Computed values

Compound & Symmetry & System & Functional & Remark & Result & expt. \\
\hline
Cu2InScO4 & P2/m & - & PBEsol & - & compression modulus 140 GPa & - \\
CsTlBr$_{3}$ & Pm$\bar{3}$m & - & PBE & - & density of states N(E) averaged over approximately E$_{F}$ ± 0.2 eV 0.241 states/eV per atom; Hill-averaged shear modulus G$_{H}$ 6.12 GPa; Hill-averaged Young's modulus 16.48 GPa; elastic stiffness coefficient c$_{11}$ 27.90 GPa; elastic stiffness coefficient c$_{12}$ 12.87 GPa; elastic stiffness coefficient c$_{44}$ 5.33 GPa & - \\
NiW & Pmm2 & - & PET-OMat-S (machine-learned potential) & without LO-TO splitting & highest-frequency Γ mode without LO–TO splitting 239 cm⁻¹ & - \\
TaZr$_{3}$C$_{4}$ & P$\bar{6}$m2 & - & LDA & without LO-TO splitting & highest-frequency Γ mode without LO–TO splitting 691 cm⁻¹ & - \\
KCr$_{2}$Ir$_{2}$O$_{8}$ & C2/m & - & PBE+U & - & E$_{form}$ -1.73 eV atom⁻¹ & - \\
C11b Cr$_{2}$Al & - & +2% axial strain in the [110] direction & LDA (VWN) & - & density of states N(E) averaged over approximately E$_{F}$ ± 0.2 eV 0.886 states/eV per atom; average electron speed at the Fermi level 2.607 10⁵ m/s & - \\
ordered Mg$_{0.75}$Zn$_{0.25}$O & Pm$\bar{3}$m & - & rigid-ion Morse (force field) & - & Hill-averaged shear modulus G$_{H}$ 103.5 GPa; Hill-averaged Young's modulus 258.8 GPa; energy relative to the R$\bar{3}$m phase 1.58 meV per atom & - \\
PbCdTe$_{2}$ & P3m1 & - & PBEsol & - & harmonic mean of the directional hole effective masses 0.510 m_0 & - \\
In$_{4}$P$_{2}$AsSb & R3m & - & LDA & - & volume 27.7 A^3/atom & - \\
Mg$_{2}$Cd$_{2}$S$_{3}$Se & Cmmm & +2% biaxial strain parallel to (010) & PBEsol+D3(BJ) & - & lowest zone-center optical phonon frequency (negative if imaginary) -80.95 cm⁻¹ & - \\
ScGe$_{2}$SbTe$_{5}$ & P3m1 & +3% biaxial strain parallel to (0001) & rev-vdW-DF2 & - & harmonic mean of the directional hole effective masses 0.123 m_0; E$_{strain}$ 12.15 meV per atom; ⟨σ$_{∥}$⟩ (tension positive) 2.179 GPa & - \\
Nb$_{4}$SiCN$_{2}$ & C2/m & - & PBE & - & shortest C–neighbor distance in the first coordination shell 2.128 Å; longest C bond length in the first coordination shell 2.229 Å & - \\
Pt$_{2}$PdNiSi$_{4}$ & Pm & (001) biaxial strain, ε$_{∥}$ = +1.5%, ε$_{⊥}$ = 0 & PBEsol & - & calculated band gap 0.00 eV & - \\
PbSnI4 & R-3m & - & rev-vdW-DF2 & - & lattice parameter a 4.526 Å; unit-cell edge length c 42.25 Å; ρ 5.539 g/cc; ⟨d$_{NN}$⟩ 3.226 Å; shortest Sn–neighbor distance in the first coordination shell 3.208 Å; longest Sn bond length in the first coordination shell 3.208 Å & - \\
Al$_{4}$TeSe$_{2}$S & P3 & - & MACE-MPA-0+D3(BJ) (machine-learned potential) & - & E$_{form}$ -0.62 eV atom⁻¹ & - \\
ordered Cd$_{0.5}$Zn$_{0.5}$O & P3m1 & - & LDA & - & volume 13.5 A^3/atom & - \\
GeSi3 & P-4m2 & -1.5% biaxial strain in the (001) plane & PET-OMat-S (machine-learned potential) & - & volume 20.7 A^3/atom & - \\
SrBa$_{2}$F$_{6}$ & P$\bar{3}$m1 & - & PBE & without LO-TO splitting & highest-frequency Γ mode without LO–TO splitting 318 cm⁻¹ & - \\
NbP & P6$_{3}$/mmc & - & PBEsol & - & density of states N(E) averaged over approximately E$_{F}$ ± 0.2 eV 0.637 states/eV per atom; average electron speed at the Fermi level 3.671 10⁵ m/s & - \\
PdTe2 & P-3m1 & at 3 GPa & SCAN & - & calculated band gap 0.00 eV & PdTe2 (C6, P-3m1) at ambient pressure: band gap 0 eV (a metal, no gap) \\
Nd2NiPtO6 & P21/c & - & PBE+U & - & E$_{form}$ -2.51 eV atom⁻¹ & - \\
BaHI & P4/nmm & +1.12% shear, axes [100] and [001] & LDA & - & lowest zone-center optical phonon frequency (negative if imaginary) 64.67 cm⁻¹; mean electronic dielectric constant ε$_{∞}$ 5.019; orientationally averaged refractive index in the long-wavelength limit 2.240 & - \\
ZrHf$_{2}$Nb$_{2}$N$_{5}$ & Imm2 & - & PBE & - & ρ 10.21 g/cc; ⟨d$_{NN}$⟩ 2.232 Å; lattice parameter a 3.189 Å; b lattice parameter 4.510 Å; unit-cell edge length c 15.93 Å; avg. NN distance at the Hf site (6 neighbors) 2.249 Å & - \\
HfSn3O8 & P-4m2 & - & LDA (VWN) & - & calculated band gap 1.31 eV & - \\
BaSnO$_{2}$S & P4/mmm & - & r2SCAN & doubtful & density of states N(E) averaged over approximately E$_{F}$ ± 0.2 eV 0.062 states/eV per atom & - \\
simple cubic Bi & Pm-3m & - & PBEsol & - & compression modulus 54 GPa & Bi (R-3m): bulk modulus 31.5 GPa (298 K, isothermal) \\
Mn2O3 & Ia-3 & - & SevenNet-l3i5 (machine-learned potential) & - & volume 11.1 A^3/atom & volume 10.45 Å³/atom (diffraction) \\
Fe$_{2}$AsI & - & isolated sheet & rVV10 & - & density of states N(E) averaged over approximately E$_{F}$ ± 0.2 eV 0.670 states/eV per atom; electron spin polarization in an energy window around E$_{F}$ 4.22 %; largest local magnetic moment (spin contribution) 2.418 Bohr magnetons & - \\
PtPdAu$_{2}$ & P2/m & +1.5% axial strain in the [001] direction & SevenNet-0 (machine-learned potential) & - & volume 16.9 A^3/atom & - \\
Li3LaBi2 & P-3m1 & -2% biaxial strain in the (0001) plane & PBE+D3(BJ) & - & volume 22.7 A^3/atom & unstrained Li3LaBi2 (P-3m1): volume 24.06 Å³/atom (200 K, diffraction) \\
GeBiSbTe4 & - & sheet, -0.5% biaxial strain in its plane & PBEsol & - & electron effective mass m* 0.09 m_0 & - \\
SrFe$_{2}$ZrO$_{6}$ & P4/mmm & - & PBE & - & volume 10.7 A^3/atom & - \\